1. orthorhombic ZrTaGe2 (Pmmm, no. 47): PET-OMAD-S (machine-learned potential) lowest zone-center optical phonon frequency (negative if imaginary) -36.15 cm⁻¹
2. fluorite-type SrCl2 (Fm-3m), started as Pbcn: MS2 energy relative to the Pnnm phase -48.62 meV atom⁻¹
3. rhombohedral Cd5Sn (R32, no. 155), (0001)-plane biaxial strain: +2%, cell clamped out of plane: GGA-PBEsol electronic density of states near the Fermi level (within about 0.2 eV) 0.414 states/eV per atom
4. monoclinic InGaPAs (Cm, no. 8), biaxial ε∥ = -0.75%, (001) plane: HSE06@PBE theoretical electronic band gap 0.82 eV
5. potassium chloride (KCl), biaxial ε∥ = -2.4%, (001) plane: GGA-PBE mass per unit volume 1.983 g cm⁻³, mean nearest-neighbour (NN) spacing 3.114 Å, smallest first-neighbour distance of potassium 3.114 Å, distance from potassium to the furthest atom in its first coordination sphere 3.218 Å, relative change in the (001) interplanar spacing 0.862 % [expt.: unstrained KCl (sylvine, Fm-3m): density 1.98 g/cm³]
6. NaLiCu2Se2 (P4mm), +3% uniaxial strain along [001], other dimensions held: GGA-PBEsol strain energy 1.354 meV atom⁻¹, uniaxial stress (tension positive) 0.904 GPa
7. gallium(II) sulfide (GaS), 2D sheet: GGA-PBE lowest zone-center optical phonon frequency (negative if imaginary) 68.40 cm⁻¹
8. alpha-titanium (P6_3/mmc, no. 194): r²SCAN mass per unit volume 4.595 g cm⁻³, mean nearest-neighbour (NN) spacing 2.871 Å, cell parameter a 2.936 Å, unit cell dimension c 4.635 Å, shortest interatomic distance involving Ti 2.871 Å [expt.: density 4.5 g/cm³ (298 K), a = 2.95, c = 4.683 Å (α, hcp, commercially pure)]
9. tetragonal ZrNbO4 (P4/mmm, no. 123), +2.4% uniaxial deformation along [001]: r²SCAN electronic density of states near the Fermi level (within about 0.2 eV) 0.767 states/eV per atom, strain energy 8.333 meV atom⁻¹, uniaxial stress (tension positive) 10.79 GPa
10. cubic MoCoSi (F-43m, no. 216): r²SCAN lowest zone-center optical phonon frequency (negative if imaginary) 263.4 cm⁻¹
11. Ba2TiSnO6 (Fm-3m), +2.4% biaxial strain in the (001) plane, other dimensions held: GGA-PBEsol mean nearest-neighbour (NN) spacing 2.185 Å, smallest first-neighbour distance of oxygen 1.967 Å, distance from oxygen to the furthest atom in its first coordination sphere 2.125 Å
12. orthorhombic silver bismuth tetraiodide (AgBiI4) (Imma, no. 74), under +3% shear between [100] and [001]: vdW-DF theoretical minimum direct band gap 1.228 eV [expt.: AgBiI4 (alloy, Fd-3m): smallest direct gap 1.8 eV (film, UV-vis absorption)]